Computed values

## Ru2Rh3Ag3 (Pmm2)
HSE12 results
calculated band gap: 0.00 eV

## orthorhombic ordered Ta2.5Nb2.5Mn (Pmm2), Pmm2 order with 34% unlike pairs
r2SCAN results
energy of formation: 0.05 eV per atom

## trigonal Fe2Co9Pd (P3m1), +2% uniaxial strain along [0001], other dimensions held
PBEsol results
remark: doubtful
energy relative to the unstrained cell: 4.710 meV/atom

## BaSrZr2O6 (I-42m)
PBEsol results
energy of formation: -3.38 eV per atom

## rhombohedral Ag2Zn3In3 (R32), on the lattice of Ag2Zn3Al3
PBEsol results
calculated band gap: 0.00 eV

## KScC2O6 (R-3)
PBEsol results
calculated smallest direct gap: 3.767 eV

## monoclinic Sr2SnO2S2 (C2/m)
mBJ results
calculated band gap: 3.48 eV

## Sc3GaO (Pmmm)
MACE-MPA-0 (machine-learned potential) results
lowest optical phonon at the zone centre (negative if imaginary): 106.7 cm⁻¹

## trigonal Ag2Au (P-3m1)
rSCAN results
density of states within about 0.2 eV of the Fermi level: 0.261 states/eV per atom
mean Fermi velocity: 13.55 10⁵ m/s

## monoclinic Na2AuGaF6 (C2/m), +0.5% biaxial strain in the (100) plane
HSE06 results
longest distance from Na to its first shell of neighbours: 2.454 Å
strain normal to the (100) plane: -0.258 %

## W2HfVN4 (R3m)
SevenNet-l3i5 (machine-learned potential) results
remark: doubtful: it relaxed to a cell whose proportions differ from the given one's by over 8%
volume: 10.3 Å³ per atom

## CO2 (R-3c), at 0.5 GPa
rVV10 results
volume: 13.4 Å³ per atom
expt.: CO2 (Pa-3) at ambient pressure: volume = 14.82 Å³/atom (150 K, diffraction)

## rhombohedral Po
vdW-DF2 results
remark: doubtful
volume: 41.9 Å³ per atom
expt.: volume = 36.61 Å³/atom (diffraction)

## monoclinic HfZrTi2Si8 (Pm), -0.8% biaxial strain in the (100) plane
r2SCAN results
lattice constant a: 7.249 Å
lattice constant b: 3.580 Å
lattice constant c: 7.264 Å
density: 5.361 g/cm³
mean distance to the nearest neighbour: 2.516 Å
shortest distance from Zr to its first shell of neighbours: 2.681 Å

## MgCdZn2S4 (R3m)
PET-OMAD-S (machine-learned potential) results
remark: without LO-TO splitting
top optical phonon: 382 cm⁻¹

## Al2Se3 (I41md)
PBEsol results
elastic constant C13: 9.99 GPa
elastic constant C33: 41.82 GPa
elastic constant C44: 17.63 GPa
Poisson's ratio (Hill average): 0.256
longitudinal speed of sound in a polycrystal: 3.595 km/s
transverse speed of sound in a polycrystal: 2.060 km/s

## trigonal RbNaGeF6 (P312)
r2SCAN results
mean electron mass: 0.66 electron masses

## tetragonal Mo2FeB2 (P4/mbm), +0.8% biaxial strain in the (110) plane
mBEEF results
density of states within about 0.2 eV of the Fermi level: 0.455 states/eV per atom
spin polarisation near the Fermi level: 6.70 %
largest spin moment on one atom: 2.088 μB

## Ag2MnSeO6 (R3)
SevenNet-0+D3(BJ) (machine-learned potential) results
shear modulus (Hill average): 22.25 GPa
Young's modulus (Hill average): 62.07 GPa
elastic constant C11: 180.4 GPa
elastic constant C12: 92.79 GPa
elastic constant C13: 59.30 GPa
elastic constant C33: 126.0 GPa

## rhombohedral Y2O3 (R-3c)
HSE06@PBE results
calculated smallest direct gap: 6.240 eV
expt.: Y2O3 (Ia-3): band gap = 5.6 eV (approximate value)

## trigonal Mo2TiS6 (P-31m), on the lattice of Hf2TiS6
LDA results
net moment: 0.00 μB per atom

## hexagonal Co3Ni (P-6m2), +0.5% biaxial strain in the (0001) plane
PET-OMat-S (machine-learned potential) results
volume: 10.9 Å³ per atom

## monoclinic Sc3Au2Al2Zn2 (Cm)
r2SCAN+SOC results
volume: 17.9 Å³ per atom

## tetragonal CoRuNi4Zn2C2 (I4/mmm)
HSE06 results
energy of formation: -0.01 eV per atom

## tetragonal Mo2FePt9 (P4/mmm)
PET-OMat-S (machine-learned potential) results
bulk modulus: 227 GPa

## huntite-type YAl3B4O12, at 8 GPa
PBEsol results
volume: 8.7 Å³ per atom
expt.: YAl3B4O12 (R32) at ambient pressure: volume = 9.03 Å³/atom (diffraction)

## hexagonal NiAuCo3In (P-6m2)
r2SCAN results
density of states within about 0.2 eV of the Fermi level: 0.647 states/eV per atom
spin polarisation near the Fermi level: -46.91 %
largest spin moment on one atom: 2.004 μB

## orthorhombic Ga7P3As3Sb (Imm2)
r2SCAN results
density: 4.906 g/cm³
mean distance to the nearest neighbour: 2.422 Å
lattice constant a: 3.989 Å
lattice constant b: 3.991 Å
lattice constant c: 39.43 Å
mean distance from the Ga site to its 4 nearest neighbours: 2.443 Å

## cubic CoPd7 (Fm-3m)
PBEsol results
lattice constant a: 7.684 Å
density: 11.77 g/cm³
mean distance to the nearest neighbour: 2.717 Å

## Ag3Al5 (Cm), +2% biaxial strain in the (001) plane, other dimensions held
r2SCAN results
density of states within about 0.2 eV of the Fermi level: 0.264 states/eV per atom
energy relative to the unstrained cell: 9.039 meV/atom
mean in-plane stress, positive in tension: 4.184 GPa

## monoclinic Ti6Si2BC (C2/m)
PBEsol results
volume: 13.6 Å³ per atom

## rhombohedral MnH12TeO9 (R3), at 3 GPa
WC results
largest spin moment on one atom: 4.449 μB